Computed values

Within a learned potential, at 300 K with vibrations, on a structure that the potential relaxed and DFT didn't, tetragonal TiTa4Al3 [I4/mcm, #140] is found to have a MLIP atomic volume at 300 K with phonon contributions of 16.85 Å³ per atom. Within a learned potential, at 300 K with vibrations, on a structure that the potential relaxed and DFT didn't, monoclinic Sc2ZrS5 [C2/m, #12] is found to have a MLIP atomic volume at 300 K with phonon contributions of 22.11 Å³ per atom. tetragonal Cu4Mn13Al11Te32 [P-4, #81] was studied in a learned potential, at 300 K with vibrations, on a structure that the potential relaxed and DFT didn't, where its MLIP atomic volume at 300 K with phonon contributions equals 30.43 Å³ per atom. Within a learned potential, at 300 K with vibrations, on a structure that the potential relaxed and DFT didn't, cubic V3Co2BeN [Fd-3m, #227] is found to have a MLIP atomic volume at 300 K with phonon contributions of 10.43 Å³ per atom. hexagonal CuSn [P6_3/mmc, #194] was studied in a learned potential, at 300 K with vibrations, on a structure that the potential relaxed and DFT didn't, where its MLIP atomic volume at 300 K with phonon contributions equals 18.72 Å³ per atom. Experimentally, CuSn (P63/mmc) has a volume of 19.33 Å³/atom (diffraction). Be2SiO4 [R-3] was studied in a learned potential, at 300 K with vibrations, on a structure that the potential relaxed and DFT didn't, where its MLIP atomic volume at 300 K with phonon contributions equals 8.82 Å³ per atom. Measurements on it find a volume of 8.82 Å³/atom (diffraction). orthorhombic Si5As2 [Cmcm, #63] was studied in a learned potential, at 300 K with vibrations, on a structure that the potential relaxed and DFT didn't, where its MLIP atomic volume at 300 K with phonon contributions equals 21.39 Å³ per atom. Within a learned potential, at 300 K with vibrations, on a structure that the potential relaxed and DFT didn't, cubic RuPdAs6 [Pn-3, #201] is found to have a MLIP atomic volume at 300 K with phonon contributions of 19.24 Å³ per atom. Within a learned potential, at 300 K with vibrations, on a structure that the potential relaxed and DFT didn't, Sc2SnS5 [C2/m] is found to have a MLIP atomic volume at 300 K with phonon contributions of 22.14 Å³ per atom. orthorhombic Cu2Ag6Zn3Si2 [Pmma, #51] was studied in a learned potential, at 300 K with vibrations, on a structure that the potential relaxed and DFT didn't, where its MLIP atomic volume at 300 K with phonon contributions equals 15.58 Å³ per atom. Cs2CaCdF6 [Fm-3m] was studied in a learned potential, at 300 K with vibrations, on a structure that the potential relaxed and DFT didn't, where its MLIP atomic volume at 300 K with phonon contributions equals 18.11 Å³ per atom. Within a learned potential, at 300 K with vibrations, on a structure that the potential relaxed and DFT didn't, monoclinic Ba2SrMoO6 [P2_1/c, #14] is found to have a MLIP atomic volume at 300 K with phonon contributions of 15.63 Å³ per atom. Within a learned potential, at 300 K with vibrations, on a structure that the potential relaxed and DFT didn't, cubic Mg3NbNi8Ga4 [Pm-3m, #221] is found to have a MLIP atomic volume at 300 K with phonon contributions of 13.02 Å³ per atom.